Calculated properties

crystal & space group & system & theory & result & measured \\
\hline
GdRu4Si4 & P4/nmm, No. 129 & - & r2SCAN & mean atomic volume 15 Å³ per atom & - \\
cubic perovskite CsHgF3 & Pm-3m & - & HSE06 & computed E_g (direct) 4.74 eV; D_calc 6.61 g cm⁻³ & - \\
Li6RbSe3 & P-3m1, No. 164 & - & PET-MAD, harmonic (on a structure that the potential relaxed and DFT didn't) & wavenumber of the lowest-lying q = 0 optical phonon computed with an ML potential (negative for an unstable mode) 10 cm^-1; ML-potential frequency of the top Gamma-point phonon excluding the LO shift 394 cm^-1; lowest phonon frequency at cell-doubling wavevectors from a machine-learning potential (negative if imaginary) 5 cm^-1; frequency of the most unstable phonon mode with a machine-learned interatomic potential (negative, or 0 if all modes are stable) 0 cm^-1; upper limit of the phonon spectrum predicted by an ML potential 448 cm^-1; MLIP-predicted mean phonon wavenumber 224 cm^-1 & - \\
sodium manganese(III) oxide & I4_1/a, No. 88 & - & PBE & mean atomic volume 11 Å³ per atom & NaMnO2 (C2/m): volume = 10.70 Å³/atom (diffraction) \\
ClGdI2 & C2/m, No. 12 & - & r²SCAN+rVV10 & D_calc 4.55 g cm⁻³; energy above the convex hull of competing phases 38 meV per atom; cohesive energy (E_coh) 4.05 eV per atom & - \\
ScNiIn2 & Cmcm & no spin & r2SCAN & mean atomic volume 19 Å³ per atom & - \\
Ni6Sb7Sc7 & I-4m2, No. 119 & - & PBE & formation energy from the elements -0.9 eV per atom & - \\
Cs2Pb2S3 & I2_13, No. 199 & - & r²SCAN+rVV10 & computed band-gap energy 1.7 eV & - \\
F5NaTi & P-1, No. 2 & - & r²SCAN+rVV10 & shear modulus of elasticity 13.8 GPa; Young's modulus (Y) 34.2 GPa & - \\
MgPtF6 & R-3 & - & r2SCAN & net magnetization 0.0 μB per atom & - \\
strontium fluorotitanate & R-3, No. 148 & - & r²SCAN+rVV10 & D_calc 3.46 g cm⁻³; energy above the convex hull of competing phases 33 meV per atom; cohesive energy (E_coh) 5.46 eV per atom & - \\
AsCa & P-62m, No. 189 & - & r2SCAN & mean atomic volume 26 Å³ per atom & volume = 26.39 Å³/atom (diffraction) \\